Computed values

Compound, Space group, System, experimental value, Functional, E_f [eV per atom]
AlLiGe, F-43m, -, -, DFT (r2SCAN), -0.37
InCsH4, I41/amd, -, -, DFT (r2SCAN), -0.15
PdV2C, P63/mmc, -, -, DFT (r2SCAN), -0.48
Sc4SbS3, Cmmm, -, -, DFT (r2SCAN), -1.80
CaLa2O, R-3m, no spin, -, DFT (r2SCAN), -1.38
TiHoO3Cl, C2/m, -, -, r2SCAN+rVV10, -3.49
Fe4Ba4O11, Amm2, -, -, DFT (r2SCAN), -2.28
Al5Mn4, C2/m, -, -, DFT (r2SCAN), -0.28
Rh3Sc2Y3, Cmcm, -, -, DFT (r2SCAN), -0.77
C6H12PN3, R3m, -, -, DFT (r2SCAN), -0.04
ZnMnFe4O8, F-43m, -, -, r2SCAN+U, -1.77
PaV3O6, R3, -, -, DFT (r2SCAN), -2.91
HgAl2O(BO3)2, R32, -, -, DFT (r2SCAN), -2.48
Tl2CuAsO4, P21, -, -, r2SCAN+U, -1.15
AlFeO3, R3c, -, -, DFT (r2SCAN), -2.46
AlCr4, I4/m, -, -, DFT (r2SCAN), -0.11
Ti5ZnSb2, I4/mcm, -, -, r2SCAN+rVV10, -0.52
MoZnN2, P63mc, -, -, r2SCANh, -0.42
Sc2LiO3, Cmmm, -, -, DFT (r2SCAN), -3.21
orthorhombic CrLuO3, -, -, -, hybrid DFT (HSE06), -3.04
V4Bi6CaO20, P-1, -, -, hybrid DFT (HSE06), -1.95
Pt2Mn, I41/amd, -, -, DFT (r2SCAN), -0.60
AlNiV, Cmcm, -, -, DFT (r2SCAN), -0.45
ordered Sr0.5Ca0.5O2, C2/m, -, -, DFT (r2SCAN), -2.09
defect chalcopyrite CdIn2Te4, I-4, -, -, HSEsol, -0.47
Mn2La3Sb3O14, R-3m, -, -, hybrid DFT (HSE06), -2.37
Cs4V2O7, C2/m, -, -, r2SCAN+U, -2.39
Mn3Si2Se6, P-31c, -, -, r2SCAN+rVV10, -0.71
GaBeCuSe3, Cc, -, -, r2SCAN+rVV10, -0.66
Ca6N3ClF2, P-3m1, -, -, DFT (r2SCAN), -2.12
Sn6Zn3Ca2, Cmcm, -, -, DFT (r2SCAN), -0.29
B33 NiHf, Cmcm, non-spin-polarized, "NiHf (Cmcm): formation enthalpy = -96.6 kJ/mol (298 K, direct synthesis calorimetry)", DFT (r2SCAN), -0.50